DFT results

CoNiO₆Sc₂ (#14) by GGA-PBEsol → net magnetic moment 0.10 μB/atom
BSiTi₃ (#63), at 6 GPa by r²SCAN → volume 13.6 Å³/atom
BaCd₂Ge₂Li₂ (#166), +1% uniaxial strain along [1-100] by GGA-PBEsol → lattice constant a 4.582 Å, lattice constant c 25.77 Å, density 5.581 g/cm³, mean distance to the nearest neighbour 2.806 Å, shortest distance from Cd to its first shell of neighbours 2.692 Å, longest distance from Cd to its first shell of neighbours 2.811 Å; vs expt.: unstrained BaCd2Ge2Li2 (R-3m): a = 4.593, c = 26.119 Å (single crystal, 200 K, single-crystal X-ray diffraction)
MnPd₂Sc₄Zn (#166) by GGA-PBEsol → density of states within about 0.2 eV of the Fermi level 0.688 states/eV per atom, shear modulus (Hill average) 43.87 GPa, Young's modulus (Hill average) 116.2 GPa, elastic constant C11 169.4 GPa, elastic constant C12 86.62 GPa, elastic constant C13 76.03 GPa
C₁₄H₂₄N₂NiO₁₅P₄ (#15), at 1 GPa by rVV10 → lowest optical phonon at the zone centre (negative if imaginary) 49.31 cm⁻¹
Nb2CoNiSi2 (R-3m) by PET-OMat-S (machine-learned potential) → formation energy -0.10 eV/atom
CuIr₃Si₄Zr₂ (#115) by HSE → density of states within about 0.2 eV of the Fermi level 0.326 states/eV per atom
LaAgPb (P63mc) by PET-MAD-S 1.6 (machine-learned potential) → volume 27.5 Å³/atom
Hg2Mg2S3Te (P4mm) by r²SCAN → volume 22.8 Å³/atom
Al₁₂Ta₃W (#71), +1% biaxial strain in the (001) plane by EAM (force field) → volume 17.0 Å³/atom
HfLiScSe₄ (#74) by GGA-PBEsol → calculated band gap 0.68 eV
Ag₂SiSnTe₄ (#1) by r²SCAN (remark: doubtful: it includes the strain energy of another functional's geometry) → formation energy -0.04 eV/atom
O₅Ru₄ (#63) by r²SCAN+rVV10 → formation energy -0.49 eV/atom
CuFePt (#44), spins 120° spiral by GGA-PBEsol → density of states within about 0.4 eV of the Fermi level 0.917 states/eV per atom, largest spin moment on one atom 2.818 μB, energy relative to the parallel start 169.2 meV per Fe atom
AuCdKSe₂ (#13) by r²SCAN → hole mass (harmonic mean over directions) 0.808 m_e, shear modulus (Hill average) 8.09 GPa, Young's modulus (Hill average) 21.62 GPa, Poisson's ratio (Hill average) 0.337, longitudinal speed of sound in a polycrystal 2.374 km/s
As₂BaMnO₂SrZn₂ (#107), -0.5% biaxial strain in the (001) plane by HSE → calculated band gap 0.00 eV
C₅H₅I₃GaN (#14) by PET-MAD-S 1.6+D3(BJ) (machine-learned potential) → lowest optical phonon at the zone centre (negative if imaginary) 13.46 cm⁻¹
BrClCuO₂Sr₂ (#107) by PBEsol+DMFT → largest lasting moment of a d shell in the paramagnet 0.814 μB, largest instantaneous moment of a d shell 0.923 μB
Cd₃Ir₂Sc₃ (#189) by MACE-MPA-0 (machine-learned potential) → volume 19.6 Å³/atom
Ni4In3Sn2Sb (P3m1), -2.4% biaxial strain in the (0001) plane by WC → density of states within about 0.2 eV of the Fermi level 0.371 states/eV per atom
Co₂NiRu (#8), +4.5% biaxial strain in the (010) plane, other dimensions held by r²SCAN → net magnetic moment 1.31 μB/atom
coesite (SiO2) (C2/c), -1% biaxial strain in the (100) plane by HSE → onset of strong absorption (10 per μm) 9.428 eV, reflectance at 589 nm 4.679 %, refractive index at 589 nm 1.552, extinction coefficient at 589 nm 0.000, refractive index at 193 nm 1.651, extinction coefficient at 193 nm 0.000; vs expt.: unstrained SiO2 (coesite, C2/c): refractive index = 1.6 (at 589 nm)
niobium gallium carbide MAX phase by PET-OMat-S (machine-learned potential) → volume 14.8 Å³/atom
C₄H₉Cl₂F₃O₃PSSb (#14) by HSE06+D3(BJ) (remark: doubtful: the cell isn't fully relaxed) → calculated smallest direct gap 5.239 eV, hole mass (harmonic mean over directions) 3.448 m_e
C17H15PO4 (P1) by rVV10 (remark: doubtful: the cell isn't fully relaxed) → formation energy -0.30 eV/atom
RbHgTlCl6 (P312) by PET-OMAD-S (machine-learned potential) → shear modulus (Hill average) 4.18 GPa, Young's modulus (Hill average) 11.46 GPa, elastic constant C11 27.34 GPa, elastic constant C12 18.73 GPa, elastic constant C13 10.38 GPa, elastic constant C33 14.26 GPa
hexagonal FeGe (P6/mmm), +1.6% uniaxial strain along [11-20] by MACE-MPA-0 (machine-learned potential) → energy relative to the unstrained cell 2.355 meV/atom, uniaxial stress, positive in tension 3.260 GPa
LaO₄Rb₂Y (#10) by HSE → mean distance from the Rb site to its 6 nearest neighbours 2.961 Å
FeMnPdPt (#44), on the lattice of MnFePtNi by GGA-PBEsol → transverse speed of sound in a polycrystal 2.974 km/s, elastic Debye temperature 431.2 K
Br₂GeI₂Rb₂ (#139) by vdW-DF3-opt2 → formation energy -1.41 eV/atom
Ga₄Mn₃PdY₂ (#115) by PET-OMat-S (machine-learned potential) → bulk modulus 58 GPa
Se₂Sn₃Te₄ (#187) by GGA-PBEsol → density of states within about 0.2 eV of the Fermi level 0.455 states/eV per atom